Relaxed structures from a DFT study of W on Cd's site in CdSe (P63mc)

They can include metastable forms and reference structures, such as a clean host or a free molecule. Learned potentials proposed many of the starting structures, and made any amorphous part.

A periodic cell (Cd23Se24W, charge +1, net moment 3 μB), relaxed in HSE06:
48
Lattice="8.6326 0 -7.0431 -4.3163 7.476 -7.0431 4.3163 7.476 7.0431" pbc="T T T"
Se 2.15 8.728 -7.952
Se 6.436 8.754 -7.969
Se 4.286 4.98 -7.916
Cd 6.496 13.689 -7.053
Cd 4.333 2.512 -7.007
Cd 2.141 6.236 -7.026
Cd 6.379 6.29 -7.036
Cd 8.615 9.933 -7.028
Cd 4.297 9.988 -7.027
Se 8.636 2.546 -4.619
Se 4.316 2.501 -4.366
Se 2.14 6.231 -4.373
Se 6.459 6.253 -4.402
Se 0.002 9.972 -4.418
Se 4.316 9.976 -4.387
Se 8.649 9.955 -4.376
Se 6.491 13.717 -4.413
Se -2.149 6.223 -4.35
Cd 6.483 1.245 -3.554
Cd -2.159 8.739 -3.57
Cd 0.009 4.969 -3.487
Cd 4.316 5.006 -3.521
Cd 8.616 5.024 -3.539
Cd 2.158 8.726 -3.518
Cd 6.475 8.733 -3.506
Cd 8.627 12.45 -3.517
Cd 0.021 12.451 -3.512
Cd 4.334 12.471 -3.52
Se 4.289 4.974 -0.873
Se 8.637 5.004 -0.899
Se 2.14 8.686 -0.868
Se 6.517 8.711 -0.858
Se -0.003 12.423 -0.87
Se 4.324 12.441 -0.875
Se 2.07 1.167 -0.832
Se -0.083 4.906 -0.758
Se 10.956 8.81 -0.8
W 0.083 2.5 -0.072
Cd 4.315 2.492 -0.009
Cd 6.464 6.217 0.007
Cd 4.322 9.942 -0.033
Cd 2.167 6.221 0.054
Cd 2.156 13.583 0.061
Se 4.331 9.981 2.639
Se 2.172 6.241 2.691
Se 6.483 6.225 2.651
Cd 2.19 8.743 3.521
Cd 6.468 8.711 3.489

A periodic cell (Cd23Se24W, charge +4), relaxed in DD-RSH-CAM:
48
Lattice="8.6326 0 -7.0431 -4.3163 7.476 -7.0431 4.3163 7.476 7.0431" pbc="T T T"
Cd 2.007 8.611 -10.519
Se 4.302 4.978 -7.94
Se 2.167 8.71 -7.936
Se 6.468 8.757 -7.939
W 8.627 2.489 -7.043
Cd 4.152 2.59 -6.958
Cd 2.162 6.23 -7
Cd 6.291 6.334 -7.008
Cd 4.306 9.973 -7.012
Cd 8.631 9.963 -6.996
Cd 0.168 10.078 -6.991
Cd 6.467 13.508 -7.003
Se 8.644 2.485 -4.714
Se 4.326 2.531 -4.353
Se 6.46 6.24 -4.426
Se 2.161 6.263 -4.362
Se 0.019 9.986 -4.41
Se 4.317 9.977 -4.395
Se 8.609 9.957 -4.359
Se 6.486 13.701 -4.42
Se -2.181 6.222 -4.343
Cd 0.026 4.967 -3.732
Cd 4.311 5.036 -3.522
Cd 8.599 5.163 -3.487
Cd -1.974 8.653 -3.477
Cd 2.182 8.749 -3.505
Cd 6.443 8.728 -3.512
Cd 0.055 12.447 -3.499
Cd 4.343 12.44 -3.503
Cd 8.604 12.434 -3.523
Se 4.317 4.995 -0.897
Se 8.602 4.976 -0.901
Se 2.118 8.705 -0.866
Se 6.498 8.687 -0.873
Se 0.003 12.451 -0.877
Se 4.334 12.486 -0.866
Se 1.895 1.391 -0.772
Se -0.002 4.685 -0.773
Se 11.035 8.87 -0.766
Cd 4.317 9.957 -0.081
Cd 6.468 6.226 0.047
Cd 2.325 6.311 0.097
Cd 2.157 13.503 0.097
Se 4.314 9.956 2.599
Se 2.186 6.189 2.699
Se 6.505 6.21 2.685
Cd 2.15 8.723 3.31
Cd 6.468 8.709 3.305

A periodic cell (Cd23Se24W, charge +3, net moment 1 μB), relaxed in DD-RSH-CAM with forces of up to 0.12 eV/Å left:
48
Lattice="8.6326 0 -7.0431 -4.3163 7.476 -7.0431 4.3163 7.476 7.0431" pbc="T T T"
Cd 2.102 8.655 -10.564
Se 2.148 8.723 -7.951
Se 4.295 4.973 -7.929
Se 6.455 8.73 -7.938
W 8.625 2.489 -7.05
Cd 4.224 2.559 -6.957
Cd 2.15 6.237 -7.016
Cd 6.352 6.274 -7.022
Cd 8.621 9.949 -7.006
Cd 4.298 9.975 -7.019
Cd 6.474 13.569 -7.014
Se 8.647 2.49 -4.674
Se 6.468 6.238 -4.419
Se 2.156 6.251 -4.374
Se 8.634 9.95 -4.365
Se 0.016 9.984 -4.427
Se 4.323 9.979 -4.394
Se 6.483 13.698 -4.416
Se 4.327 2.512 -4.337
Se -2.163 6.217 -4.341
Cd 0.033 4.954 -3.641
Cd 4.315 5.026 -3.525
Cd 8.618 5.099 -3.52
Cd -2.011 8.674 -3.495
Cd 2.177 8.742 -3.519
Cd 6.462 8.728 -3.515
Cd 0.036 12.449 -3.508
Cd 8.612 12.434 -3.522
Cd 4.334 12.451 -3.502
Se 4.32 5.003 -0.891
Se 8.616 4.986 -0.909
Se 2.12 8.696 -0.876
Se 6.51 8.705 -0.87
Se -0.005 12.442 -0.876
Se 4.308 12.489 -0.862
Se -0.041 4.727 -0.789
Se 10.995 8.875 -0.808
Se 1.929 1.341 -0.744
Cd 4.316 9.959 -0.073
Cd 4.397 2.569 0.009
Cd 6.474 6.236 0.041
Cd 2.273 6.278 0.071
Cd 2.134 13.58 0.08
Se 4.32 9.96 2.599
Se 2.18 6.214 2.684
Se 6.494 6.229 2.685
Cd 2.175 8.732 3.417
Cd 6.462 8.725 3.395

A periodic cell (Cd23Se24W, charge +2, net moment 2 μB), relaxed in DD-RSH-CAM with forces of up to 0.14 eV/Å left:
48
Lattice="8.6326 0 -7.0431 -4.3163 7.476 -7.0431 4.3163 7.476 7.0431" pbc="T T T"
Cd 2.116 8.682 -10.571
Se 4.293 4.981 -7.922
Se 2.153 8.732 -7.944
Se 6.464 8.72 -7.947
Cd 4.27 2.539 -6.982
Cd 2.145 6.242 -7.022
Cd 6.397 6.25 -7.039
Cd 8.631 9.944 -7.02
Cd 4.313 9.973 -7.019
Cd 6.49 13.634 -7.032
Se 8.636 2.493 -4.603
Se 4.31 2.5 -4.352
Se 2.147 6.24 -4.377
Se 6.465 6.236 -4.419
Se 0.013 9.976 -4.41
Se 4.32 9.975 -4.387
Se 8.635 9.954 -4.375
Se 6.48 13.703 -4.412
Se -2.159 6.219 -4.348
Cd 0.017 4.952 -3.585
Cd 4.311 5.01 -3.526
Cd 8.614 5.055 -3.529
Cd -2.088 8.704 -3.529
Cd 2.169 8.73 -3.513
Cd 6.468 8.724 -3.516
Cd 8.615 12.443 -3.52
Cd 0.028 12.451 -3.51
Cd 4.325 12.461 -3.512
Se 4.325 4.994 -0.886
Se 8.635 4.986 -0.903
Se 2.139 8.685 -0.868
Se 6.512 8.711 -0.872
Se 0.004 12.438 -0.871
Se 4.3 12.491 -0.868
Se 1.994 1.329 -0.799
Se 0.004 4.8 -0.808
Se 10.936 8.815 -0.808
Cd 4.321 9.963 -0.066
W -0.008 2.489 -0.012
Cd 4.365 2.544 0.014
Cd 6.481 6.231 0.025
Cd 2.232 6.239 0.062
Cd 2.134 13.632 0.065
Se 4.32 9.963 2.598
Se 2.173 6.226 2.691
Se 6.485 6.234 2.67
Cd 2.178 8.742 3.457
Cd 6.449 8.722 3.465

A periodic cell (Cd23Se24W, net moment 4 μB), relaxed in DD-RSH-CAM:
48
Lattice="8.6326 0 -7.0431 -4.3163 7.476 -7.0431 4.3163 7.476 7.0431" pbc="T T T"
Cd 4.319 4.999 -10.561
Se 2.175 8.72 -7.98
Se 6.463 8.725 -7.96
Se 4.3 4.983 -7.913
W 8.505 2.4 -7.136
Cd 6.467 6.231 -7.064
Cd 0.027 9.957 -7.057
Cd 8.615 9.963 -7.05
Cd 6.46 13.66 -7.07
Cd 4.25 2.507 -7.01
Cd -2.147 6.226 -7.005
Cd 2.152 6.245 -7.034
Cd 4.313 9.952 -7.03
Se 8.689 2.53 -4.597
Se 4.314 2.497 -4.366
Se -2.13 6.228 -4.354
Se 2.147 6.237 -4.378
Se 6.478 6.239 -4.412
Se 0.044 9.984 -4.405
Se 4.331 9.981 -4.386
Se 8.631 9.983 -4.4
Se 6.491 13.723 -4.421
Cd 6.54 1.287 -3.601
Cd 8.638 4.984 -3.553
Cd -2.136 8.755 -3.568
Cd 4.324 5.003 -3.519
Cd 2.18 8.727 -3.496
Cd 6.486 8.719 -3.514
Cd 0.037 12.465 -3.508
Cd 4.344 12.48 -3.51
Cd 2.17 1.245 -3.438
Cd 0.013 4.978 -3.439
Se 4.312 4.98 -0.871
Se 8.608 4.955 -0.903
Se 2.144 8.701 -0.85
Se 6.443 8.707 -0.869
Se 10.704 8.698 -0.881
Se 0.016 12.461 -0.864
Se 4.317 12.459 -0.864
Se 2.104 1.27 -0.772
Se -0.007 4.892 -0.763
Cd 2.156 6.207 0.033
Cd 6.466 6.216 0.015
Cd 4.3 9.966 0.014
Se 2.186 6.235 2.675
Se 6.5 6.253 2.665
Se 4.341 9.976 2.675
Cd 2.16 8.736 3.489

A periodic cell (Cd23Se24W, charge -2), relaxed in DD-RSH-CAM:
48
Lattice="8.6326 0 -7.0431 -4.3163 7.476 -7.0431 4.3163 7.476 7.0431" pbc="T T T"
Cd 6.418 8.794 -10.601
Cd 4.322 4.996 -10.538
Se 6.451 8.717 -7.951
Se 4.304 4.968 -7.893
Se 2.155 8.729 -7.946
Cd 6.486 6.219 -7.057
Cd -0.016 9.947 -7.054
Cd 4.34 2.47 -7.017
Cd -2.163 6.225 -7.01
Cd 2.144 6.236 -7.046
Cd 4.311 9.977 -7.017
Cd 8.606 9.952 -7.031
Se 8.611 2.485 -4.668
Se 4.314 2.5 -4.368
Se 2.156 6.24 -4.394
Se 6.489 6.231 -4.403
Se -2.152 6.258 -4.361
Se 0.004 9.977 -4.403
Se 4.321 9.969 -4.371
Se 8.649 9.977 -4.378
Se 6.487 13.711 -4.397
Cd 6.514 1.271 -3.557
Cd 2.153 1.25 -3.502
Cd 8.632 4.909 -3.545
Cd 0.001 4.993 -3.499
Cd 4.328 5.007 -3.511
Cd 2.151 8.727 -3.503
Cd 6.49 8.716 -3.511
Cd 0.011 12.461 -3.503
Cd 4.329 12.474 -3.512
Se 4.276 4.973 -0.861
Se 8.643 4.986 -0.891
Se 2.132 8.681 -0.857
Se 6.501 8.691 -0.863
Se 0.001 12.449 -0.858
Se 4.301 12.45 -0.867
Se 2.041 1.284 -0.837
Se 0.001 4.828 -0.839
Se 10.937 8.818 -0.822
W 0.03 2.489 -0.099
Cd 6.459 6.185 0.002
Cd 10.794 6.267 -0.012
Cd 4.316 9.937 -0.025
Cd 2.116 6.201 0.064
Se 4.333 9.987 2.624
Se 2.159 6.247 2.708
Se 6.481 6.235 2.655
Cd 2.187 8.753 3.558

A periodic cell (Cd23Se24W, charge -2, net moment 4 μB), relaxed in DD-RSH-CAM:
48
Lattice="8.6326 0 -7.0431 -4.3163 7.476 -7.0431 4.3163 7.476 7.0431" pbc="T T T"
Cd 4.325 5.005 -10.553
Cd 6.442 8.769 -10.56
Se 4.316 4.962 -7.909
Se 2.168 8.713 -7.917
Se 6.471 8.712 -7.911
Cd 2.153 6.219 -7.052
Cd 6.509 6.194 -7.075
Cd -2.169 6.262 -7.042
Cd 0.005 9.957 -7.043
Cd 4.316 9.965 -7.021
Cd 8.618 9.974 -7.036
Se 8.627 2.454 -4.528
Se 4.329 2.5 -4.387
Se 2.18 6.244 -4.406
Se 6.509 6.215 -4.418
Se -2.156 6.26 -4.393
Se 0 9.981 -4.388
Se 4.328 9.97 -4.373
Se 8.646 9.984 -4.387
Se 6.479 13.715 -4.4
Cd 2.168 1.266 -3.482
Cd 6.511 1.266 -3.525
Cd 8.644 4.902 -3.541
Cd 0.006 5.009 -3.532
Cd 4.341 4.997 -3.516
Cd 2.153 8.731 -3.505
Cd 6.497 8.706 -3.522
Cd 10.803 8.741 -3.475
Cd 4.328 12.475 -3.509
Se 0.008 4.915 -0.903
Se 4.285 4.979 -0.866
Se 8.62 4.968 -0.885
Se 2.135 8.705 -0.859
Se 6.451 8.689 -0.877
Se 4.301 12.448 -0.862
Se -0.014 12.475 -0.862
Se 2.15 1.282 -0.848
Se 10.797 8.761 -0.839
W 0.016 2.471 -0.082
Cd 2.107 6.2 0.031
Cd 6.457 6.193 0.009
Cd 10.765 6.263 -0.013
Cd 4.301 9.947 0.005
Cd 8.61 9.937 0.012
Se 2.152 6.242 2.676
Se 6.483 6.249 2.662
Se 4.325 9.979 2.65
Cd 4.324 4.998 3.534

A periodic cell (Cd23Se24W, charge -1, net moment 1 μB), relaxed in DD-RSH-CAM with forces of up to 0.13 eV/Å left:
48
Lattice="8.6326 0 -7.0431 -4.3163 7.476 -7.0431 4.3163 7.476 7.0431" pbc="T T T"
Cd 4.316 4.99 -10.564
Cd 6.435 8.766 -10.611
Se 2.153 8.725 -7.952
Se 6.457 8.712 -7.954
Se 4.293 4.972 -7.917
Cd 6.469 6.214 -7.072
Cd 4.344 2.477 -7.022
Cd -2.17 6.247 -7.02
Cd 2.139 6.234 -7.048
Cd 4.31 9.969 -7.034
Cd 8.616 9.951 -7.047
Se 8.627 2.503 -4.63
Se 4.315 2.491 -4.374
Se -2.145 6.239 -4.372
Se 2.153 6.234 -4.398
Se 6.476 6.229 -4.417
Se 0.01 9.97 -4.403
Se 4.323 9.966 -4.387
Se 8.646 9.967 -4.394
Se 6.483 13.713 -4.416
Cd 6.519 1.269 -3.566
Cd 8.631 4.946 -3.561
Cd 2.153 1.245 -3.489
Cd 0.008 4.973 -3.497
Cd 4.32 4.995 -3.517
Cd 2.159 8.72 -3.508
Cd 6.489 8.713 -3.524
Cd 0.019 12.458 -3.512
Cd 4.334 12.468 -3.521
Se 4.299 4.976 -0.869
Se 8.642 4.981 -0.903
Se 2.145 8.684 -0.863
Se 6.503 8.7 -0.876
Se 0.005 12.45 -0.867
Se 4.292 12.46 -0.875
Se 2.031 1.306 -0.823
Se -0.007 4.836 -0.829
Se 10.918 8.808 -0.829
W 0.006 2.492 -0.083
Cd 4.298 2.471 -0.014
Cd 2.128 6.194 0.039
Cd 6.47 6.199 -0.003
Cd 10.796 6.261 -0.03
Cd 4.324 9.944 -0.033
Se 6.487 6.235 2.649
Se 4.336 9.974 2.615
Se 2.168 6.246 2.685
Cd 2.186 8.75 3.545

A periodic cell (Cd23Se24W, charge -1, net moment 5 μB), relaxed in DD-RSH-CAM:
48
Lattice="8.6326 0 -7.0431 -4.3163 7.476 -7.0431 4.3163 7.476 7.0431" pbc="T T T"
Cd 4.322 4.999 -10.57
Cd 6.454 8.752 -10.567
Se 4.314 4.965 -7.923
Se 2.163 8.711 -7.92
Se 6.476 8.709 -7.915
Cd 2.153 6.218 -7.057
Cd 6.509 6.189 -7.086
Cd -2.171 6.278 -7.053
Cd -0.001 9.956 -7.052
Cd 8.625 9.971 -7.053
Cd 4.317 9.961 -7.041
Se 8.635 2.462 -4.485
Se 4.329 2.494 -4.396
Se -2.153 6.249 -4.404
Se 2.178 6.237 -4.411
Se 6.502 6.216 -4.425
Se 0.006 9.975 -4.395
Se 4.328 9.971 -4.389
Se 8.642 9.98 -4.403
Se 6.477 13.715 -4.411
Cd 2.171 1.261 -3.48
Cd 6.511 1.263 -3.531
Cd 8.646 4.923 -3.547
Cd 0.007 4.999 -3.528
Cd 4.339 4.988 -3.524
Cd 2.16 8.725 -3.516
Cd 6.495 8.705 -3.535
Cd 10.8 8.735 -3.493
Cd 4.329 12.473 -3.52
Se 0.011 4.913 -0.902
Se 4.3 4.981 -0.875
Se 8.621 4.969 -0.888
Se 2.146 8.709 -0.87
Se 6.454 8.7 -0.887
Se 10.787 8.749 -0.861
Se -0.008 12.473 -0.873
Se 4.299 12.455 -0.871
Se 2.133 1.299 -0.849
W -0.017 2.468 -0.042
Cd 2.115 6.198 0.007
Cd 6.465 6.206 0
Cd 10.77 6.259 -0.026
Cd 8.619 9.942 0.001
Cd 4.307 9.955 0
Se 4.327 9.973 2.645
Se 2.158 6.238 2.654
Se 6.482 6.246 2.652
Cd 4.323 4.992 3.524

A periodic cell (Cd23Se24W), relaxed in DD-RSH-CAM:
48
Lattice="8.6326 0 -7.0431 -4.3163 7.476 -7.0431 4.3163 7.476 7.0431" pbc="T T T"
Cd 6.442 8.745 -10.612
Se 6.46 8.707 -7.955
Se 4.291 4.972 -7.929
Se 2.151 8.729 -7.944
Cd 6.462 6.207 -7.079
Cd 4.348 2.48 -7.03
Cd 2.145 6.236 -7.048
Cd -2.178 6.253 -7.022
Cd 4.316 9.966 -7.038
Se 8.629 2.51 -4.583
Se 4.315 2.489 -4.382
Se -2.144 6.229 -4.376
Se 2.153 6.229 -4.399
Se 6.47 6.237 -4.425
Se 0.003 9.968 -4.41
Se 4.318 9.978 -4.392
Se 8.642 9.966 -4.409
Se 6.484 13.72 -4.426
Cd 6.513 1.267 -3.556
Cd 8.631 4.982 -3.564
Cd 2.146 1.256 -3.501
Cd 0.012 4.962 -3.503
Cd 4.32 4.99 -3.528
Cd 2.155 8.719 -3.526
Cd 6.483 8.722 -3.534
Cd 0.018 12.454 -3.524
Cd 4.331 12.482 -3.532
Cd 8.629 12.463 -3.535
Se 4.321 4.979 -0.881
Se 8.642 4.981 -0.909
Se 2.152 8.679 -0.879
Se 6.501 8.715 -0.887
Se 10.912 8.794 -0.85
Se 0.009 12.445 -0.877
Se 4.289 12.48 -0.885
Se 2.019 1.315 -0.829
Se -0.007 4.835 -0.835
Cd 4.32 9.962 -0.055
W -0.011 2.493 -0.044
Cd 4.291 2.479 -0.019
Cd 2.148 6.185 0.014
Cd 6.478 6.221 -0.005
Cd 10.801 6.246 -0.037
Cd -0.006 9.946 -0.017
Se 6.48 6.243 2.643
Se 4.331 9.974 2.595
Se 2.173 6.243 2.661
Cd 2.184 8.749 3.512

A periodic cell (Cd23Se24W, net moment 4 μB), relaxed in DD-RSH-CAM:
48
Lattice="8.6326 0 -7.0431 -4.3163 7.476 -7.0431 4.3163 7.476 7.0431" pbc="T T T"
Cd 4.312 5.014 -10.571
Se 2.145 8.727 -8.006
Se 4.261 4.981 -7.921
Se 6.434 8.737 -7.949
W 8.587 2.445 -7.074
Cd -0.041 9.912 -7.074
Cd 8.607 9.946 -7.075
Cd 4.274 9.982 -7.06
Cd 2.12 6.255 -7.041
Cd 6.377 6.273 -7.03
Se 8.805 2.586 -4.524
Se 6.507 13.767 -4.453
Se 4.34 2.482 -4.4
Se -2.134 6.221 -4.374
Se 2.133 6.234 -4.381
Se 6.465 6.249 -4.385
Se 0.075 9.973 -4.424
Se 4.334 9.994 -4.414
Se 8.615 10.003 -4.429
Cd 6.604 1.333 -3.639
Cd -2.076 8.73 -3.55
Cd 4.361 12.498 -3.552
Cd 4.308 4.983 -3.539
Cd 8.655 5.039 -3.525
Cd 2.209 8.725 -3.497
Cd 6.48 8.741 -3.516
Cd 0.043 12.462 -3.54
Cd 2.184 1.235 -3.442
Cd -0.006 4.971 -3.436
Se 10.831 8.775 -0.997
Se 4.262 4.941 -0.887
Se 8.617 5.007 -0.883
Se 6.478 8.703 -0.872
Se -0.01 12.44 -0.897
Se 4.329 12.414 -0.9
Se 2.048 1.164 -0.778
Se -0.149 4.888 -0.778
Se 2.147 8.67 -0.847
Cd 10.802 6.275 -0.064
Cd 2.077 6.145 -0.011
Cd 6.425 6.205 -0.014
Cd 4.32 9.933 0.022
Cd 8.648 9.96 -0.014
Cd 2.174 13.599 0.025
Se 2.196 6.234 2.627
Se 6.503 6.25 2.636
Se 4.37 9.98 2.665
Cd 2.158 8.746 3.398

A periodic cell (Cd23Se24W, net moment 2 μB), relaxed in DD-RSH-CAM:
48
Lattice="8.6326 0 -7.0431 -4.3163 7.476 -7.0431 4.3163 7.476 7.0431" pbc="T T T"
Cd 6.396 8.777 -10.642
Se 6.431 8.747 -7.979
Se 4.295 4.962 -7.911
Se 2.155 8.724 -7.94
Cd -0.014 9.942 -7.055
Cd 4.379 2.468 -7.007
Cd 2.151 6.232 -7.035
Cd 6.409 6.274 -7.041
Cd 8.602 9.932 -7.032
Cd 4.298 9.991 -7.029
Se 8.587 2.553 -4.654
Se 4.321 2.494 -4.354
Se -2.157 6.242 -4.364
Se 2.142 6.233 -4.382
Se 6.462 6.253 -4.394
Se -0.012 9.964 -4.405
Se 4.312 9.972 -4.384
Se 8.651 9.952 -4.376
Se 6.484 13.709 -4.414
Cd 6.528 1.258 -3.559
Cd -0.001 4.993 -3.459
Cd 4.313 4.999 -3.513
Cd 8.62 4.972 -3.55
Cd 2.148 8.723 -3.513
Cd 6.477 8.733 -3.497
Cd 0.009 12.448 -3.515
Cd 4.332 12.471 -3.523
Cd 8.628 12.455 -3.516
Cd 10.821 8.743 -3.449
Se 2.117 1.161 -0.856
Se 4.282 4.97 -0.861
Se 8.637 5.005 -0.894
Se 2.137 8.688 -0.863
Se 6.51 8.713 -0.85
Se -0.015 12.424 -0.87
Se 4.327 12.431 -0.876
Se -0.059 4.924 -0.782
Se 10.982 8.824 -0.776
W 0.151 2.515 -0.12
Cd 6.455 6.209 -0.001
Cd 10.804 6.262 -0.024
Cd 4.32 9.934 -0.012
Cd 2.155 13.603 0.04
Cd 2.139 6.212 0.058
Se 6.476 6.224 2.65
Se 2.164 6.252 2.698
Se 4.318 9.99 2.651
Cd 6.467 8.72 3.499

A periodic cell (Cd23Se24W, net moment 4 μB), relaxed in DD-RSH-CAM:
48
Lattice="8.6326 0 -7.0431 -4.3163 7.476 -7.0431 4.3163 7.476 7.0431" pbc="T T T"
Se 2.178 8.713 -7.961
Se 6.441 8.738 -7.978
Se 4.295 4.959 -7.915
Cd 6.417 6.26 -7.055
Cd 0.011 9.952 -7.069
Cd 4.345 2.47 -7.024
Cd 2.147 6.229 -7.042
Cd 8.603 9.931 -7.033
Cd 4.306 9.975 -7.028
Se 8.614 2.543 -4.593
Se 4.313 2.504 -4.376
Se -2.153 6.232 -4.37
Se 2.139 6.239 -4.388
Se 6.457 6.256 -4.406
Se 0.001 9.967 -4.419
Se 4.316 9.975 -4.386
Se 8.646 9.956 -4.379
Se 6.482 13.706 -4.414
Cd 6.5 1.257 -3.574
Cd 8.622 5.002 -3.56
Cd -2.199 8.762 -3.595
Cd 4.309 5.005 -3.518
Cd 2.152 8.729 -3.507
Cd 6.477 8.736 -3.493
Cd 0.009 12.447 -3.513
Cd 4.328 12.473 -3.516
Cd 8.63 12.454 -3.518
Cd 0.003 5 -3.448
Cd 10.8 8.734 -3.443
Se 2.179 1.176 -0.855
Se 4.29 4.974 -0.872
Se 8.617 4.974 -0.909
Se 2.151 8.717 -0.858
Se -0.021 12.426 -0.867
Se 4.32 12.433 -0.868
Se -0.023 4.98 -0.773
Se 6.482 8.708 -0.847
Se 10.88 8.757 -0.785
W 0.143 2.519 -0.077
Cd 2.158 6.231 0.046
Cd 6.458 6.204 -0.007
Cd 10.776 6.23 -0.027
Cd 4.317 9.946 0.023
Cd 2.146 13.622 0.026
Se 6.476 6.222 2.645
Se 2.174 6.254 2.688
Se 4.316 9.986 2.69
Cd 6.478 8.711 3.514

A periodic cell (Cd23Se24W, charge +1, net moment 1 μB), relaxed in DD-RSH-CAM:
48
Lattice="8.6326 0 -7.0431 -4.3163 7.476 -7.0431 4.3163 7.476 7.0431" pbc="T T T"
Cd 2.169 8.707 -10.582
Se 6.449 8.713 -7.954
Se 4.295 4.973 -7.914
Se 2.148 8.73 -7.938
Cd 6.439 6.227 -7.052
Cd 4.322 2.505 -6.992
Cd 2.146 6.236 -7.029
Cd 8.615 9.939 -7.031
Cd 4.309 9.975 -7.025
Cd 6.486 13.681 -7.043
Se 8.616 2.516 -4.583
Se 4.315 2.492 -4.351
Se -2.148 6.223 -4.352
Se 2.15 6.234 -4.382
Se 6.474 6.237 -4.413
Se 0.004 9.976 -4.411
Se 4.318 9.976 -4.384
Se 8.639 9.957 -4.384
Se 6.484 13.705 -4.409
Cd -2.147 8.732 -3.554
Cd 0.021 4.96 -3.515
Cd 4.32 5.003 -3.525
Cd 8.633 5.015 -3.543
Cd 2.158 8.726 -3.52
Cd 6.476 8.722 -3.515
Cd 8.627 12.448 -3.517
Cd 0.021 12.453 -3.508
Cd 4.327 12.469 -3.514
Se 4.32 4.993 -0.878
Se 8.637 4.993 -0.898
Se 2.136 8.684 -0.872
Se 6.509 8.72 -0.867
Se -0.001 12.437 -0.865
Se 4.295 12.479 -0.869
Se 2.024 1.295 -0.811
Se -0.008 4.819 -0.804
Se 10.927 8.804 -0.827
Cd 4.314 9.96 -0.051
W 0.009 2.477 -0.022
Cd 4.321 2.515 -0.007
Cd 2.188 6.216 0.044
Cd 6.478 6.232 0.02
Cd 2.134 13.669 0.05
Se 4.319 9.975 2.61
Se 2.177 6.238 2.679
Se 6.481 6.241 2.667
Cd 2.18 8.743 3.508
Cd 6.45 8.734 3.499

A periodic cell (Cd23Se24W, charge +1, net moment 3 μB), relaxed in DD-RSH-CAM:
48
Lattice="8.6326 0 -7.0431 -4.3163 7.476 -7.0431 4.3163 7.476 7.0431" pbc="T T T"
Se 2.153 8.728 -7.954
Se 6.433 8.755 -7.972
Se 4.283 4.981 -7.915
Cd 6.497 13.695 -7.054
Cd 4.335 2.513 -7.006
Cd 2.138 6.237 -7.026
Cd 6.374 6.293 -7.034
Cd 8.613 9.931 -7.029
Cd 4.297 9.99 -7.026
Se 8.635 2.546 -4.622
Se 4.316 2.501 -4.364
Se 2.139 6.231 -4.372
Se 6.459 6.256 -4.4
Se 0.001 9.972 -4.42
Se 4.316 9.977 -4.386
Se 8.651 9.955 -4.376
Se 6.492 13.716 -4.414
Se -2.149 6.224 -4.347
Cd 6.485 1.246 -3.557
Cd -2.162 8.742 -3.574
Cd 0.009 4.973 -3.482
Cd 4.315 5.008 -3.521
Cd 8.617 5.023 -3.543
Cd 2.158 8.728 -3.518
Cd 6.476 8.736 -3.504
Cd 8.628 12.449 -3.517
Cd 0.022 12.452 -3.514
Cd 4.334 12.472 -3.52
Se 4.286 4.972 -0.872
Se 8.64 5.005 -0.901
Se 2.139 8.685 -0.868
Se 6.518 8.712 -0.856
Se -0.005 12.422 -0.871
Se 4.325 12.437 -0.875
Se 2.081 1.151 -0.833
Se -0.093 4.912 -0.754
Se 10.958 8.816 -0.796
W 0.096 2.5 -0.077
Cd 4.314 2.488 -0.012
Cd 6.463 6.215 0.003
Cd 4.321 9.939 -0.029
Cd 2.16 6.218 0.051
Cd 2.157 13.574 0.064
Se 6.484 6.224 2.648
Se 4.332 9.982 2.644
Se 2.173 6.243 2.691
Cd 2.191 8.743 3.528
Cd 6.47 8.71 3.491
